compound & symmetry & system & method & remark & result & experiment \\
\hline
fluorite-type lanthanum dihydride & - & - & r2SCAN & - & bulk modulus B 64 GPa & bulk modulus = 66.7 GPa (at room temperature, by high-pressure x-ray diffraction) \\
SrNi2Ga5 & Immm & - & PET-OMat-S (machine-learned potential) & without LO-TO splitting & ω$_{max}$(Γ) 308 cm-1 & - \\
orthorhombic ordered Hf$_{1.5}$Ti$_{0.5}$Pt$_3$ & Amm2 & (001) in-plane biaxial strain of -1% & mBEEF & - & DOS within ~0.2 eV of E$_F$ 0.488 states/eV per atom & - \\
C7H5P & Pc & - & HSE06+D3 & - & calculated band gap 3.80 eV & - \\
cubic strontium monosulfide & Pm$\bar{3}$m & pressure: 4.5 GPa & v2-sregTM & - & calculated band gap 1.66 eV & SrS (rock salt, Fm-3m) at ambient pressure: band gap = 4.3 eV (indirect) \\
Sn2PtS6 & P-3m1 & - & vdW-DF-C09 & doubtful: it relaxed to a cell whose proportions differ from the given one's by over 8% & cell volume per atom 20.5 Å³/atom & - \\
tetragonal CoNiCu & I4mm & - & PBEsol & - & cell volume per atom 10.7 Å³/atom & - \\
tetragonal CdCuAs & I4$_1$md & - & PBEsol & - & calculated band gap 0.00 eV & - \\
A15 trimolybdenum silicide & Pm$\bar{3}$n & -4.5% uniaxial deformation along [001] & HSE06 & - & calculated band gap 0.00 eV & unstrained Mo3Si (Pm-3n): band gap = 0 eV (a metal, no gap) \\
cubic RhLi$_7$ & Fm$\bar{3}$m & - & HSE06 & - & cell volume per atom 15.4 Å³/atom & - \\
tetragonal CrPd$_4$Au$_3$ & I4/mmm & - & LDA & - & DOS within ~0.2 eV of E$_F$ 0.768 states/eV per atom; spin polarisation near the Fermi level 59.66 %; largest single-site spin moment (m$_{max}$) 2.841 μ_B & - \\
monoclinic Li$_4$SiGeS$_6$ & Cm & (001) in-plane biaxial strain of +3%, no out-of-plane cell relaxation & PET-MAD-S 1.6 (machine-learned potential) & - & energy difference ΔE with respect to the unstrained lattice 9.598 meV per atom; average of the two in-plane principal stresses (tension taken as positive) 2.411 GPa & - \\
tetragonal YTiNbIr$_2$ & I$\bar{4}$m2 & - & PET-OMAD-S (machine-learned potential) & - & C44 35.87 GPa; Poisson's ratio (Voigt–Reuss–Hill average) 0.371; longitudinal acoustic velocity (polycrystalline average) 4.552 km s⁻¹; transverse elastic wave velocity in the polycrystal 2.060 km s⁻¹; Debye temperature derived from elastic moduli 257.6 K & - \\
B19 TiPt & - & +3% uniaxial deformation along [010] & WC & - & DOS within ~0.2 eV of E$_F$ 1.170 states/eV per atom; average Fermi velocity 2.815 10⁵ m/s; tension-positive uniaxial stress 7.671 GPa & - \\
trigonal Mg$_2$Hg$_2$SeTe$_3$ & P3m1 & - & PBEsol & - & crystallographic density D$_x$ 5.814 g/cm³; mean NN distance 2.741 angstrom; lattice parameter a 4.515 angstrom; length of lattice vector c 14.75 angstrom; avg. NN distance at the Mg site (4 neighbors) 2.776 angstrom & - \\
Ta7W & C2/m & - & r2SCAN & - & cell volume per atom 17.8 Å³/atom & - \\